TlAsTe2 (R3m) / r2SCAN+SOC (remark: doubtful: the gap is so narrow that the bands may be inverted) / harmonic average of the effective mass of holes over crystal directions 0.221 mₑ
MgZnO2 (I41/amd), at p = 7.5 GPa / DFT (PBEsol) / cell volume per atom 9.2 Å³ per atom
Cu2InAlSe4 (I-4) / SevenNet-l3i5+D3(BJ) (machine-learned potential) (remark: without LO-TO splitting) / highest phonon wavenumber at q = 0 (without LO–TO splitting) 346 cm^-1
silver cadmium iodide (P-42m) / r2SCAN+D3(BJ)-ATM (remark: without LO-TO splitting) / highest phonon wavenumber at q = 0 (without LO–TO splitting) 145 cm^-1
PtIr2 (P-3m1) / DFT (PBEsol) / calculated band gap 0.00 eV
Al3PSb2 (I-4m2), -3% isotropic strain within the (001) plane / r2SCAN meta-GGA / energy difference ΔE with respect to the unstrained lattice 16.04 meV per atom / average of the two in-plane principal stresses (tension taken as positive) -3.380 GPa
CuAl3P2Se2 (P-4m2) / M06-SX / calculated minimum direct band gap 2.126 eV
CoMoN2 (P63mc) / PBEsol+SOC / magnetization M 0.61 μ_B/atom
Hg2AsI2 (P-1) / rVV10 / cell volume per atom 34.3 Å³ per atom
MgCN2 (R-3m), +0.75% shear strain between [11-20] and [1-100] / DFT (PBEsol) (remark: without LO-TO splitting) / highest phonon wavenumber at q = 0 (without LO–TO splitting) 2118 cm^-1
LaAuN (P4/nmm) / HSE06 hybrid DFT / ΔEf -0.89 eV/atom
Zn2Ni3Si (R-3m) / HSE06 hybrid DFT / ΔEf -0.33 eV/atom
silver tetrathiophosphate (P-43m) / DFT (PBEsol) / cell volume per atom 20.9 Å³ per atom [experiment: Ag3PS4 (Pmn21): volume 21.32 Å³/atom (diffraction)]
SrCaMgTeO6 (Cm) / DFT (PBEsol) / cell volume per atom 12.1 Å³ per atom
aluminium tantalate (C2/c) / HSE06 hybrid DFT / calculated band gap 4.96 eV
sodium hydrogen sulfide (I4/m), -2.4% isotropic strain within the (001) plane / DFT (PBEsol) / static k value 9.9
ScAu2Ga4 (R-3m) / SevenNet-0 (machine-learned potential) (remark: doubtful: it relaxed to a cell whose proportions differ from the given one's by over 8%) / cell volume per atom 18.5 Å³ per atom
Rb3SbF6 (R3) / r2SCAN+D4 (remark: doubtful) / harmonic average of the effective mass of holes over crystal directions 8.849 mₑ
LiHfRhGe (F-43m) / WC (remark: doubtful) / harmonic average of the effective mass of holes over crystal directions 0.638 mₑ
Cd4HgS5 (R3m), at 8 GPa / DFT (PBEsol) / cell volume per atom 22.4 Å³ per atom
Na3LuO3 (Pm-3m) / HSE06 hybrid DFT / cell volume per atom 13.9 Å³ per atom
V2Nb3N5 (P-6m2) / DFT (PBEsol) / C33 836.4 GPa / C44 235.8 GPa / Hill-averaged Poisson ratio 0.222 / vL (polycrystal) 9.200 km s⁻¹ / transverse elastic wave velocity in the polycrystal 5.501 km s⁻¹ / Debye temperature from elastic constants 847.2 K
BaMgTe2 (R3m) / r2SCAN meta-GGA / harmonic average of the effective mass of holes over crystal directions 0.324 mₑ
TaTiN2 (P-62m) / PET-OMAD-S (machine-learned potential) / G_VRH 185.6 GPa / Young's modulus (Voigt–Reuss–Hill average) 456.4 GPa / C11 516.6 GPa / C12 129.5 GPa / C13 148.0 GPa / C33 666.9 GPa